Q: What does r²SCAN give for Pd<sub>3</sub>Cu<sub>3</sub>Au<sub>2</sub> (Cmmm)?
A: The length of lattice vector a is 7.458 Å, the b lattice parameter is 7.843 Å, the unit-cell edge length c is 3.940 Å, the crystallographic density D<sub>x</sub> is 13.03 g/cc, the average nearest-neighbor distance ⟨d<sub>NN</sub>⟩ is 2.663 Å and the minimum first-shell coordination distance d<sub>min</sub> of Cu is 2.618 Å.

Q: What does r²SCAN+D3(BJ) give for C<sub>30</sub>H<sub>10</sub>F<sub>6</sub>N<sub>2</sub>O<sub>4</sub>S<sub>2</sub> (P2<sub>1</sub>/c)?
A: The length of lattice vector a is 18.22 Å, the b lattice parameter is 4.800 Å, the unit-cell edge length c is 13.43 Å, the crystallographic density D<sub>x</sub> is 1.815 g/cc, the average nearest-neighbor distance ⟨d<sub>NN</sub>⟩ is 1.246 Å and the ∠(a, c) of the conventional cell is 93.85 °.
Experimentally, it has a = 18.764, b = 4.777, c = 13.468 Å (single crystal, 296 K, single-crystal X-ray diffraction, on the paper's own axes).

Q: What does r²SCAN give for In2BSbAs2 (Imm2) (-0.5% uniaxial strain along [100])?
A: The length of lattice vector a is 4.018 Å, the b lattice parameter is 4.074 Å, the unit-cell edge length c is 18.26 Å, the crystallographic density D<sub>x</sub> is 5.691 g/cc, the average nearest-neighbor distance ⟨d<sub>NN</sub>⟩ is 2.457 Å and the minimum first-shell coordination distance d<sub>min</sub> of As is 2.292 Å.

Task: estimate the HSE result for Be<sub>2</sub>BO<sub>3</sub>H (R-3c).
Answer: length of lattice vector a 4.435 Å, unit-cell edge length c 23.47 Å, crystallographic density D<sub>x</sub> 1.939 g/cc, average nearest-neighbor distance ⟨d<sub>NN</sub>⟩ 1.407 Å, minimum first-shell coordination distance d<sub>min</sub> of Be 1.457 Å and d<sub>max</sub> from Be to its first coordination shell 1.615 Å

Q: What does r²SCAN+rVV10 give for molybdenum(VI) oxide-II (P2<sub>1</sub>/m) (+1.5% uniaxial strain parallel to [100])?
A: The length of lattice vector a is 3.961 Å, the b lattice parameter is 3.679 Å, the unit-cell edge length c is 6.999 Å, the crystallographic density D<sub>x</sub> is 4.825 g/cc, the average nearest-neighbor distance ⟨d<sub>NN</sub>⟩ is 1.759 Å and the minimum first-shell coordination distance d<sub>min</sub> of Mo is 1.675 Å.
In the lab, MoO3 (P21/m) shows a = 3.954, b = 3.687, c = 7.095 Å (on the paper's own axes). In the lab, unstrained MoO3 (Pnma) shows a density of 4.7 g/cm³ (given as relative density).

Task: estimate the r²SCAN result for niobium monoxide (NbO) (Pm-3m) (+1.5% uniaxial strain parallel to [111]).
Answer: length of lattice vector a 4.226 Å, crystallographic density D<sub>x</sub> 7.190 g/cc, average nearest-neighbor distance ⟨d<sub>NN</sub>⟩ 2.113 Å, minimum first-shell coordination distance d<sub>min</sub> of O 2.113 Å, d<sub>max</sub> from O to its first coordination shell 2.113 Å and mean transverse strain ε<sub>trans</sub> -0.444 %
Measurements on unstrained NbO (Pm-3m) find a = 4.211 Å (298 K). Measurements on unstrained NbO (cubic, Pm-3m) find a density of 7.3 g/cm³ (theoretical density).

Task: estimate the GGA-PBEsol result for AgAuN<sub>2</sub>O<sub>6</sub> (P2).
Answer: length of lattice vector a 4.080 Å, b lattice parameter 4.823 Å, unit-cell edge length c 6.709 Å, crystallographic density D<sub>x</sub> 5.402 g/cc, average nearest-neighbor distance ⟨d<sub>NN</sub>⟩ 1.465 Å and ∠(a, c) of the conventional cell 93.31 °

Q: What does r²SCAN give for ordered Sr<sub>2.5</sub>Ca<sub>0.5</sub>Cd<sub>2</sub> (P4/mmm) (biaxially strained by -1% in the (001) plane)?
A: The length of lattice vector a is 4.012 Å, the unit-cell edge length c is 22.18 Å, the crystallographic density D<sub>x</sub> is 4.315 g/cc, the average nearest-neighbor distance ⟨d<sub>NN</sub>⟩ is 3.520 Å, the minimum first-shell coordination distance d<sub>min</sub> of Ca is 4.012 Å and the d<sub>max</sub> from Ca to its first coordination shell is 4.156 Å.

Task: estimate the r²SCAN+D3(BJ) result for VReSe4 (Cm) (at 4 GPa).
Answer: length of lattice vector a 12.42 Å, b lattice parameter 3.214 Å, unit-cell edge length c 5.766 Å, crystallographic density D<sub>x</sub> 8.179 g/cc, average nearest-neighbor distance ⟨d<sub>NN</sub>⟩ 2.464 Å and minimum first-shell coordination distance d<sub>min</sub> of Se 2.423 Å

Task: estimate the r²SCAN result for CuSn<sub>2</sub>Sb<sub>3</sub> (Cm) (biaxially strained by +1% in the (001) plane).
Answer: length of lattice vector a 7.813 Å, b lattice parameter 13.55 Å, unit-cell edge length c 7.713 Å, crystallographic density D<sub>x</sub> 5.758 g/cc, average nearest-neighbor distance ⟨d<sub>NN</sub>⟩ 2.681 Å and minimum first-shell coordination distance d<sub>min</sub> of Cu 2.551 Å

Q: What does GGA-PBEsol give for MnPd<sub>11</sub> (Immm) (AFM stacking of FM (001) layers)?
A: The length of lattice vector a is 3.856 Å, the b lattice parameter is 7.737 Å, the unit-cell edge length c is 11.63 Å, the crystallographic density D<sub>x</sub> is 11.72 g/cc and the average nearest-neighbor distance ⟨d<sub>NN</sub>⟩ is 2.709 Å.

Q: What does HSE give for SnSe (I4/m) (at 2 GPa)?
A: The length of lattice vector a is 11.29 Å, the unit-cell edge length c is 3.854 Å, the crystallographic density D<sub>x</sub> is 5.348 g/cc, the average nearest-neighbor distance ⟨d<sub>NN</sub>⟩ is 2.685 Å, the minimum first-shell coordination distance d<sub>min</sub> of Sn is 2.685 Å and the d<sub>max</sub> from Sn to its first coordination shell is 3.119 Å.
In experiments on SnSe (orthorhombic, Pnma) at ambient pressure, the density is 6.18 g/cm³.

Q: What does r²SCAN give for B2 TiRu (+1.5% uniaxial strain parallel to [111])?
A: The length of lattice vector a is 3.076 Å, the crystallographic density D<sub>x</sub> is 8.503 g/cc, the average nearest-neighbor distance ⟨d<sub>NN</sub>⟩ is 2.652 Å, the minimum first-shell coordination distance d<sub>min</sub> of Ru is 2.652 Å, the d<sub>max</sub> from Ru to its first coordination shell is 2.698 Å and the mean transverse strain ε<sub>trans</sub> is -0.477 %.
Experiment gives unstrained TiRu (CsCl type, Pm-3m) a = 3.06 Å.

Task: estimate the HSE result for TlGaF<sub>6</sub> (R-3) (biaxially strained by +1.5% in the (0001) plane).
Answer: length of lattice vector a 5.389 Å, unit-cell edge length c 13.95 Å, crystallographic density D<sub>x</sub> 5.511 g/cc, average nearest-neighbor distance ⟨d<sub>NN</sub>⟩ 1.932 Å, minimum first-shell coordination distance d<sub>min</sub> of Tl 2.164 Å and d<sub>max</sub> from Tl to its first coordination shell 2.164 Å

Task: estimate the r²SCAN+D3(BJ) result for C<sub>2</sub>H<sub>6</sub>Cd (P2<sub>1</sub>/c) (at 6 GPa).
Answer: length of lattice vector a 6.339 Å, b lattice parameter 7.139 Å, unit-cell edge length c 6.701 Å, crystallographic density D<sub>x</sub> 3.408 g/cc, average nearest-neighbor distance ⟨d<sub>NN</sub>⟩ 1.200 Å and minimum first-shell coordination distance d<sub>min</sub> of H 1.083 Å

Task: estimate the r²SCAN result for Ag<sub>2</sub>Cu<sub>2</sub>Al (Imm2) (-3% uniaxial strain parallel to [100]).
Answer: length of lattice vector a 2.800 Å, b lattice parameter 3.636 Å, unit-cell edge length c 14.12 Å, crystallographic density D<sub>x</sub> 8.539 g/cc, average nearest-neighbor distance ⟨d<sub>NN</sub>⟩ 2.661 Å and minimum first-shell coordination distance d<sub>min</sub> of Al 2.607 Å

Task: estimate the r²SCAN result for La<sub>2</sub>NiVO<sub>6</sub> (R-3).
Answer: length of lattice vector a 5.545 Å, unit-cell edge length c 13.30 Å, crystallographic density D<sub>x</sub> 6.798 g/cc, average nearest-neighbor distance ⟨d<sub>NN</sub>⟩ 2.032 Å, minimum first-shell coordination distance d<sub>min</sub> of O 1.924 Å and d<sub>max</sub> from O to its first coordination shell 2.040 Å

Q: What does HSE give for ZnSnCl<sub>6</sub> (R-3)?
A: The length of lattice vector a is 6.234 Å, the unit-cell edge length c is 16.82 Å, the crystallographic density D<sub>x</sub> is 3.491 g/cc and the average nearest-neighbor distance ⟨d<sub>NN</sub>⟩ is 2.458 Å.

Task: estimate the r²SCAN result for Hf<sub>3</sub>Nb<sub>3</sub>Pt<sub>2</sub> (Pmm2).
Answer: length of lattice vector a 5.214 Å, b lattice parameter 5.331 Å, unit-cell edge length c 5.265 Å, crystallographic density D<sub>x</sub> 13.67 g/cc, average nearest-neighbor distance ⟨d<sub>NN</sub>⟩ 2.695 Å and minimum first-shell coordination distance d<sub>min</sub> of Nb 2.601 Å

Task: estimate the HSE result for Li<sub>5</sub>HF<sub>4</sub> (R-3m) (biaxially strained by +4.5% in the (0001) plane).
Answer: length of lattice vector a 2.960 Å, unit-cell edge length c 34.30 Å, crystallographic density D<sub>x</sub> 2.137 g/cc, average nearest-neighbor distance ⟨d<sub>NN</sub>⟩ 2.054 Å, minimum first-shell coordination distance d<sub>min</sub> of Li 2.050 Å and d<sub>max</sub> from Li to its first coordination shell 2.073 Å

Task: estimate the PBE+U result for Rb<sub>2</sub>Ni<sub>2</sub>ZnO<sub>4</sub> (C2/c).
Answer: length of lattice vector a 15.57 Å, b lattice parameter 6.556 Å, unit-cell edge length c 5.814 Å and ∠(a, c) of the conventional cell 101.7 °

Task: estimate the HSE06+D3 result for In3GaSe3S (Cm) (-2% biaxial strain in the (100) plane).
Answer: length of lattice vector a 17.23 Å, b lattice parameter 3.835 Å, unit-cell edge length c 6.659 Å, crystallographic density D<sub>x</sub> 5.196 g/cc, average nearest-neighbor distance ⟨d<sub>NN</sub>⟩ 2.507 Å and minimum first-shell coordination distance d<sub>min</sub> of Se 2.440 Å

Task: estimate the GGA-PBEsol result for CoNi<sub>3</sub>Se<sub>4</sub> (P-43m).
Answer: length of lattice vector a 5.213 Å, crystallographic density D<sub>x</sub> 6.457 g/cc, average nearest-neighbor distance ⟨d<sub>NN</sub>⟩ 2.290 Å, minimum first-shell coordination distance d<sub>min</sub> of Se 2.284 Å and d<sub>max</sub> from Se to its first coordination shell 2.333 Å

Q: What does r²SCAN+D3(BJ) give for CH<sub>3</sub>N<sub>3</sub>O<sub>2</sub>Se (P-1) (at 8 GPa)?
A: The length of lattice vector a is 5.312 Å, the b lattice parameter is 5.601 Å, the unit-cell edge length c is 6.973 Å, the crystallographic density D<sub>x</sub> is 3.033 g/cc, the average nearest-neighbor distance ⟨d<sub>NN</sub>⟩ is 1.261 Å and the minimum first-shell coordination distance d<sub>min</sub> of O is 1.603 Å.